First-principles data

Q: What does LDA give for the (11-20) surface of CdZnS2 (P3m1) (4.0 Å film)?
A: The electron affinity is 4.0 eV.

Q: What does PBE give for ScTaC2 (R-3m)?
A: The volume is 12 Å³ per atom.

Task: estimate the PBEsol result for Sr2CuO4(001) surface (I4/mmm) (18.3 Å thick).
Answer: calculated band gap 0.0 eV

Task: estimate the LDA result for nickel oxide(110) surface (Fm-3m) (4.3 Å thick) (remark: doubtful).
Answer: work function 5.0 eV
When NiO (NaCl type, Fm-3m) is measured, the work function is 5.55 eV.

Q: What does PBEsol give for In4AlGaAs6 (Cm)?
A: The density is 5.306 g/cm³, the mean distance to the nearest neighbour is 2.517 Å, the lattice constant a is 7.282 Å, the lattice constant b is 12.60 Å, the lattice constant c is 7.282 Å and the β of the conventional cell is 109.6 °.

Task: estimate the LDA result for SnGe2O6 (C2).
Answer: volume 14 Å³ per atom

Q: What does optB88-vdW give for MgScAlO4(11-20) surface (R3m) (8.1 Å thick)?
A: The calculated smallest direct gap is 3.837 eV.

Task: estimate the r²SCAN result for As substituting for Te in alpha-GeTe (R3m) (1 in 16).
Answer: lattice constant a 4.131 Å, lattice constant c 11.19 Å, mean distance from the doped site to its 6 nearest neighbours 2.887 Å and change in volume per atom -1.607 %

Q: What does GW (G0W0@PBE) give for zinc-blende AlAs (F-43m)?
A: The calculated band gap is 1.9 eV.
When AlAs (F-43m) is measured, the band gap is 2.16 eV.

Q: What does r²SCAN give for Zr2Ir (I4/mcm)?
A: The lattice constant a is 6.507 Å and the lattice constant c is 5.785 Å.
Experimentally, it has a = 6.51 Å (polycrystal, powder X-ray diffraction).

Task: estimate the PBE result for FeCo2Ni (R3m).
Answer: net magnetic moment 1.6 μB per atom

Task: estimate the PBEsol result for lithium-site cadmium (Cd_{Li}) in CsLi2Cl3 (Cmcm) (site fraction 1/8).
Answer: net spin moment of the cell 1 μB and largest spin moment on one atom 0.203 μB

Q: What does PBE give for Pb2SSe (P4/mmm)?
A: The volume is 29 Å³ per atom.

Q: What does PBEsol give for ZrWSi4 (F222)?
A: The volume is 15 Å³ per atom.

Q: What does rev-vdW-DF2 give for tetragonal indium monotelluride(101) surface (5.5 Å thick)?
A: The ionization potential is 4.7 eV.

Q: What does r²SCAN give for tetragonal hafnium oxide(100) surface (3.5 Å thick)?
A: The electron affinity is 2.0 eV.
In experiments on HfO2 (phase not stated), the electron affinity is 2.5 eV.

Task: estimate the PET-OMat-S (machine-learned potential) result for Ni2GeSi (Pmc21).
Answer: shear modulus (Hill average) 55.97 GPa, Young's modulus (Hill average) 149.1 GPa, Poisson's ratio (Hill average) 0.332, longitudinal speed of sound in a polycrystal 5.626 km/s, transverse speed of sound in a polycrystal 2.823 km/s and elastic Debye temperature 402.0 K

Q: What does r2SCAN+D4 give for the neutral arsenic vacancy (V_{As}) (site 3 of 3) in Al2PAs (P3m1) (48-atom simulation cell, with respect to the elemental phases) (remark: doubtful: it includes the strain energy of another functional's geometry)?
A: The formation energy is 4.5 eV.

Q: What does HSE06 give for ScAlN2(11-20) surface (P3m1) (8.3 Å thick)?
A: The ionization potential is 4.9 eV.

Q: What does LDA give for ZnCd2Hg3S3Te3 (Cm)?
A: The calculated band gap is 0.0 eV.

Q: What does r²SCAN give for orthorhombic calcium chloride (Pnnm)?
A: The lattice constant a is 6.237 Å, the lattice constant b is 6.494 Å, the lattice constant c is 4.158 Å, the density is 2.189 g/cm³, the mean distance to the nearest neighbour is 2.745 Å and the shortest distance between two atoms is 2.745 Å.
When it is measured, a = 6.261, b = 6.429, c = 4.167 Å (298 K, X-ray powder diffraction, on the paper's own axes) and the density is 2.15 g/cm³ (hydrophilite).

Q: What does RPBE give for lithium-site lead (Pb_{Li}) in RbLiO (P63/mmc) (site fraction 1/8)?
A: The largest spin moment on one atom is 0.065 μB.

Task: estimate the PBE+D3 result for GaAlO3(11-20) surface (R3c) (7.4 Å thick).
Answer: electron affinity 4.9 eV

Task: estimate the PBE result for Pb3Si5(11-20) surface (R3m) (8.6 Å thick).
Answer: work function 4.2 eV

Q: What does PBEsol give for Ni substituting for Co in ZrCoH3 (Cmcm) (25% Ni) (remark: doubtful)?
A: The net spin moment of the cell is 1.194 μB.

Task: estimate the r²SCAN result for ZrTiSi2(010) surface (P21/m) (5.5 Å thick).
Answer: density of states within about 0.2 eV of the Fermi level 0.457 states/eV per atom

Task: estimate the HSE06@PBE result for Si3Ge3N8 (Pm).
Answer: calculated widest gap near the Fermi level 4.855 eV and calculated gap between filled and empty levels 4.855 eV

Q: What does PBE give for In substituting for Si (site 1 of 2) in HfZrSi2O8 (I-4) (1 in 4) (remark: doubtful)?
A: The net spin moment of the cell is 0.999 μB.

Task: estimate the WC result for a (010)-cut slab of lanthanum yttrium oxide (≈8-Å-thick layer with the outermost La substituted by Lu, indices in the ordered crystal's lattice basis).
Answer: electron affinity 1.5 eV

Task: estimate the revTPSS result for neutral interstitial strontium (Sr_{i}) in SrCu2Sb2 (P4/nmm) (30-atom simulation cell, with respect to the elemental phases) (remark: doubtful: it includes the strain energy of another functional's geometry).
Answer: formation energy 3.3 eV

Q: What does PBE give for HfZrGeSiO8 (I-4)?
A: The mean electron effective mass is 1.64 electron masses.

Q: What does PBE+D3(BJ) give for a sheet of ZrTiN2Cl2 (Pmm2) (2 layers) (remark: doubtful)?
A: The ionization potential is 5.7 eV.